crystal	space group	system	experimental value	method	computed E_gap [eV]
NaCl-type calcium sulphide	-	-0.8% (111) biaxial strain	unstrained CaS (Fm-3m): band gap = 4.5 eV	PBE0@PBE	4.13
Heusler HfNi₂Al	Fm3̄m, cubic	in the HfNi₂Ga lattice	unstrained HfNi2Al (Heusler, Fm-3m): band gap = 0 eV (a metal, no gap)	DFT (PBEsol)	0.00
MgBe2N2	P-3m1	at 4.5 GPa	-	HSE06@PBE	5.51
ScGaN₂	P3m1, trigonal	-	-	LDA (VWN)	2.17
TiCu2Al	Fm-3m	-	-	optB88-vdW	0.00
Ti₂AlN	P6₃/mmc, hexagonal	+1% (0001) biaxial strain	unstrained Ti2AlN (MAX phase, P63/mmc): band gap = 0 eV (a metal, no gap)	DFT (PBE)	0.00
zinc-blende SiGe	-	at 1 GPa	Si0.5Ge0.5 (alloy, amorphous): optical gap = 1.45 eV (film, hydrogenated a-Si,Ge:H, about 50 at.% Ge, glow discharge, Tauc plot)	GW (G0W0 from PBE)	1.00
InAlPAs	P3m1, trigonal	(0001) plane strained biaxially by +1.5%, remaining dimensions unchanged	-	DFT (PBEsol)	1.01
zinc-blende CdTe	F-43m	-	band gap = 1.44 eV (298 K)	DFT (PBE)	0.75
fluorite-type cobalt disilicide	-	-1% uniaxial deformation along [001]	-	DFT (PBEsol)	0.00
zinc-blende gallium(III) arsenide	F4̄3m, cubic	-1.5% (111) biaxial strain	unstrained GaAs (F-43m): band gap = 1.42 eV (300 K, bulk)	GW (G0W0 from PBE)	1.33
3C-SiC	F-43m	+1% biaxial strain in the (001) plane	unstrained SiC (3C, F-43m): band gap = 2.36 eV (300 K)	GW (G0W0 from PBE)	2.04